crystal	symmetry	system	expt.	theory	remark	result
V2SeS	C2/m	[010] axis strained uniaxially by -2.25%	-	DFT-PBEsol	-	average DOS within approximately ±0.2 eV of the Fermi level 0.988 states/eV per atom; strain energy per atom 3.979 meV per atom; uniaxial stress (tension positive) -3.897 GPa
Co2PtPd	P4mm	under biaxial strain of -2.4% in the (110) plane	-	SevenNet-l3i5 (machine-learned potential)	-	average of the two in-plane principal stresses (tension taken as positive) -5.607 GPa
Zr5C2N3	R-3m	-	-	DFT-PBEsol	-	cell volume per atom 12.2 Å³/atom
Ag2GaAlTe4	I-4	-	-	PET-OMat-S (machine-learned potential)	-	c44 21.88 GPa
BaEuZr2O6	P4/mmm	-	-	PBE+U	-	highest spin moment of any atom 6.740 Bohr magnetons
Ga2NBr	R3m	at 1 gigapascals	-	DFT-PBEsol	-	cell volume per atom 18.7 Å³/atom
Cd7S2Se5	R-3m	-	-	MACE-MPA-0 (machine-learned potential)	-	lowest ω_opt(Γ) (< 0 if imaginary) 23.53 cm-1
Li8CrO6	P63cm	-	-	PBE+U	-	highest spin moment of any atom 1.960 Bohr magnetons
Hf2Ti3B2C3	Cm	under biaxial strain of -0.5% in the (010) plane	-	DFT-PBE	-	computed energy gap 0.00 eV
Cd3HgSTe3	Pmm2	-	-	DFT-PBEsol	without LO-TO splitting	top zone-centre optical mode 260 cm-1
SnO2	P6_222	at the lattice parameters of TiO2	unstrained SnO2 (phase not stated): band gap = 3.6 eV (macroscopic bulk)	r2SCANh	-	computed energy gap 3.78 eV
CdSnO3	C2/m	-	CdSnO3 (Pnma): optical gap = 3.0 eV (at an unstated temperature)	HSE06@PBE	-	computed direct band gap 2.349 eV